- Ba2SrAs4 (Fdd2), C on As's site, site 16b at 0.08 0 0.01: r2SCAN+rVV10 with HSE06 band edges E_ZPL (hole capture, initial charge -1) 1.02 eV, structural relaxation energy after a defect of charge -1 captures a hole 0.34 eV, average vibrational quantum for hole capture by a center of charge -1 26 meV, lower-bound Huang-Rhys factor for capture of a hole by the defect with charge -1 13.1, classical barrier ΔEb for non-radiative hole capture in the -1 charge state 0.34 eV, luminescence band maximum for radiative capture of a hole by the defect with charge -1 0.68 eV
- C12H18Cu4I4N4 (P-1): r2SCAN+rVV10 volume per atom 12 Å³/atom; vs measured: volume = 12.21 Å³/atom (200 K, diffraction)
- Ac2 Bi1 Rb3 S6 (C2/m), hydrogen interstitial, at the allowed chemical potentials that minimize its formation energy: r2SCAN+rVV10 with HSE06 band edges formation energy for EF in the middle of the band gap 1.51 eV
- strontium metasilicate (SrSiO3) (P-1), strontium interstitial: r2SCAN with HSE06 band edges (remark: further charges may be stable) E_ZPL (hole capture, initial charge +1) 4.73 eV, structural relaxation energy after a defect of charge +1 captures a hole 1.15 eV, average vibrational quantum for hole capture by a center of charge +1 45 meV, classical barrier ΔEb for non-radiative hole capture in the +1 charge state 2.79 eV, luminescence band maximum for radiative capture of a hole by the defect with charge +1 3.58 eV, full width at half maximum of the emission band at 300 K for hole capture at charge +1 0.64 eV